| Crystal | Space group | Case | Theory | Result | experiment |
|---|---|---|---|---|---|
| monoclinic C3H6N2S | No. 14 | - | PET-OMAD-S+D3(BJ) (machine-learned potential) | V/N 8.6 A^3/atom | volume 9.55 Å³/atom (120 K, diffraction) |
| orthorhombic Ba4BiI5 (barium bismuth iodide) | No. 71 | strained +1.12% in shear between [010] and [001] | DFT (r2SCAN) | average nearest-neighbor distance ⟨dNN⟩ 3.489 Å; min. Bi–1NN distance 3.489 Å; longest Bi bond length in the first coordination shell 3.595 Å | - |